Task: estimate the r²SCAN result for trigonal NaAgCl$_2$ (P3m1, no. 156).
Answer: cell volume per atom 21.6 Å³ per atom

Task: estimate the revPBE result for cubic HfIr$_3$ (Pm-3m, no. 221).
Answer: cell volume per atom 15.8 Å³ per atom
In experiments on it, the volume is 15.13 Å³/atom (diffraction).

Q: What does PET-OMAD-S (machine-learned potential) give for TiNbN2 (C2/m) (+0.8% uniaxial strain along [100])?
A: The cell volume per atom is 10.0 Å³ per atom.

Task: estimate the r2SCAN+rVV10 result for HfNI (R-3m).
Answer: cell volume per atom 20.6 Å³ per atom